SCAN run on GaAl2 (I4/mmm), +1.6% uniaxial strain along [100], other dimensions held (remark: doubtful: the k-mesh, or the interpolation on it, may be too coarse) finished: near-Fermi-level density of states (DOS, window half-width ≈ 0.2 eV) = 0.343 states/eV per atom, ⟨vF⟩ = 13.66 10⁵ m/s
SCAN run on hexagonal SrSn2 (No. 191), at the lattice parameters of SrGa2 finished: near-Fermi-level density of states (DOS, window half-width ≈ 0.2 eV) = 0.504 states/eV per atom
DFT (PBE) run on tetragonal Zr3Ga2 (No. 127), applied [100]–[001] shear of +4.5% finished: near-Fermi-level density of states (DOS, window half-width ≈ 0.2 eV) = 1.101 states/eV per atom
DFT (PBE) run on rhombohedral V2Te3 (No. 148), -1% isotropic strain within the (0001) plane finished: near-Fermi-level density of states (DOS, window half-width ≈ 0.2 eV) = 1.024 states/eV per atom, spin polarization ratio near the Fermi energy = 86.12 %, maximum local spin moment = 2.001 μ_B, elastic strain energy = 1.364 meV per atom, average in-plane stress (σxx + σyy)/2 (tensile > 0) = -0.835 GPa
DFT (PBE) run on WPI, isolated sheet, biaxial in-plane strain ε = -1.5% (remark: doubtful) finished: near-Fermi-level density of states (DOS, window half-width ≈ 0.2 eV) = 0.593 states/eV per atom
DFT (r2SCAN) run on tetragonal Pb2FeTaO6 (No. 123), ε_biax = +2.4% in the (001) plane, all other strains zero (remark: not the ground state) finished: near-Fermi-level density of states (DOS, window half-width ≈ 0.2 eV) = 0.044 states/eV per atom, spin polarization ratio near the Fermi energy = -28.87 %, maximum local spin moment = 3.957 μ_B, elastic strain energy = 19.09 meV per atom, average in-plane stress (σxx + σyy)/2 (tensile > 0) = 9.313 GPa; vs expt.: unstrained Pb2FeTaO6 (alloy, R3m): ordered moment 3.08 μB (for Fe, 10 K, neutron powder diffraction)
SCAN run on hexagonal Li6CSe (No. 187), at the lattice parameters of Li6CS finished: near-Fermi-level density of states (DOS, window half-width ≈ 0.2 eV) = 0.089 states/eV per atom
DFT (PBEsol) run on RuZrN2 (P-6m2) finished: near-Fermi-level density of states (DOS, window half-width ≈ 0.2 eV) = 0.683 states/eV per atom, ⟨vF⟩ = 2.779 10⁵ m/s
DFT (PBE) run on cubic Mn3RhN (No. 221) (remark: doubtful) finished: near-Fermi-level density of states (DOS, window half-width ≈ 0.2 eV) = 1.258 states/eV per atom
DFT (PBE) run on orthorhombic NaAuCl2 (No. 38) finished: near-Fermi-level density of states (DOS, window half-width ≈ 0.2 eV) = 0.084 states/eV per atom
DFT (PBE) run on tetragonal ZnSn (No. 119) finished: near-Fermi-level density of states (DOS, window half-width ≈ 0.2 eV) = 0.536 states/eV per atom, ⟨vF⟩ = 11.79 10⁵ m/s
DFT (PBE) run on L12 MnPt3 finished: near-Fermi-level density of states (DOS, window half-width ≈ 0.2 eV) = 0.785 states/eV per atom, ⟨vF⟩ = 4.183 10⁵ m/s, spin polarization ratio near the Fermi energy = 30.64 %, maximum local spin moment = 3.573 μ_B; vs expt.: ordered moment 3.6 μB (Cu3Au type, for Mn, 77 K, neutron diffraction and magnetization)
WC run on cubic Au3Si (No. 225) finished: near-Fermi-level density of states (DOS, window half-width ≈ 0.2 eV) = 0.184 states/eV per atom, ⟨vF⟩ = 11.62 10⁵ m/s
DFT (PBEsol) run on PbHfH6 (R-3m) finished: near-Fermi-level density of states (DOS, window half-width ≈ 0.2 eV) = 0.141 states/eV per atom
DFT (r2SCAN) run on cubic CoGa (No. 221), at the lattice parameters of CoFe finished: near-Fermi-level density of states (DOS, window half-width ≈ 0.2 eV) = 0.457 states/eV per atom, ⟨vF⟩ = 3.630 10⁵ m/s, spin polarization ratio near the Fermi energy = 58.46 %, maximum local spin moment = 0.242 μ_B
SCAN run on cubic MgPt (No. 198), -0.5% isotropic strain within the (001) plane finished: near-Fermi-level density of states (DOS, window half-width ≈ 0.2 eV) = 0.387 states/eV per atom